[r2SCAN meta-GGA] Cd6HfO8 (#225): ρ_calc = 7.875 g cm⁻³, mean nearest-neighbor separation = 2.231 Å, cell parameter a = 9.388 Å, average distance from the Cd site to its 6 nearest neighbors = 2.356 Å
[HSE06 hybrid DFT] Ni2Si2Zr (#139), -1.2% biaxial strain in the (001) plane: mean atomic volume = 13.3 Å3/atom [experimental value: unstrained Ni2Si2Zr (I4/mmm): volume 13.61 Å³/atom (diffraction)]
[BEEF-vdW] Ir7Ru (#225): electronic DOS in a window of about ±0.2 eV centered on the Fermi energy = 0.952 states/eV per atom, Voigt–Reuss–Hill shear modulus = 215.6 GPa, Young's modulus (Voigt–Reuss–Hill average) = 529.9 GPa, elastic tensor component C11 = 554.3 GPa, elastic tensor component C12 = 211.4 GPa, elastic tensor component C44 = 251.4 GPa
[r2SCAN meta-GGA] Ca2MgTe3 (P-3m1): Debye temperature derived from elastic moduli = 258.1 K
[CAM-B3LYP] CsRb2BiF6 (R3): elastic tensor component C33 = 23.50 GPa, elastic tensor component C44 = 10.78 GPa, polycrystalline Poisson's ratio ν (Hill average) = 0.324, polycrystalline longitudinal sound velocity = 2.838 km s⁻¹, transverse wave speed cT in a polycrystalline solid = 1.448 km s⁻¹, Debye temperature derived from elastic moduli = 168.8 K
[PET-OMat-S (machine-learned potential)] GePb5Sn2 (#160): mean atomic volume = 39.2 Å3/atom
[r2SCAN meta-GGA] CsLiO4Os (#82) (remark: doubtful): mean clamped-ion dielectric constant = 2.719, orientationally averaged refractive index in the long-wavelength limit = 1.649
[r2SCAN meta-GGA] RhRu2 (#15), on the lattice of Ru2Ni: electronic DOS in a window of about ±0.2 eV centered on the Fermi energy = 0.753 states/eV per atom, mean ρ0 × λ over crystal directions = 6.471 10⁻¹⁶ Ω m²
[DFT (PBEsol)] CoHg2Ni (#123): magnetization M = 0.20 μ_B/atom
[HSE06 hybrid DFT] O6Sr2VW (#225) (remark: not the ground state; doubtful): theoretical bandgap = 0.84 eV
[DFT-LDA] monoclinic Ba2BiO6Ta, +1% biaxial strain in the (100) plane: elastic strain energy = 2.877 meV atom⁻¹, mean in-plane normal stress in the tension-positive convention = 2.965 GPa
[MACE-MPA-0 (machine-learned potential)] C2Ge3Si4Zr (#44): mean atomic volume = 17.0 Å3/atom